According to DFT (r2SCAN), rhombohedral Nb₂V₂C₃N [R3̄m] has a V/N of 10.0 Å³/atom. According to DFT (r2SCAN), trigonal FeSb₂O₆ [P3̄1m] (P-31m order with 33% unlike pairs) has a V/N of 12.2 Å³/atom. At the r²SCAN+rVV10 level, trigonal Mn₂MoS₂Se₄ [P3m1] shows a V/N of 20.4 Å³/atom. Measurements on Y6WO12 (R-3) at ambient pressure find a volume of 13.48 Å³/atom (diffraction). At the DFT (r2SCAN) level, rhombohedral Y₆WO₁₂ [R3̄] (at 12 GPa) shows a V/N of 12.7 Å³/atom. At the vdW-DF-cx level, tetragonal TiNbSb [I4mm] shows a V/N of 18.5 Å³/atom. According to MACE-MPA-0 (machine-learned potential), cubic PtSbS [P2₁3] (at 6 GPa) has a V/N of 19.4 Å³/atom. At the GFN1-xTB (tight binding) level, trigonal Sn₅Ge₆C [P3m1] shows a V/N of 25.9 Å³/atom. According to DFT (PBEsol), cubic V₆RuCo [Pm3̄] has a V/N of 12.6 Å³/atom.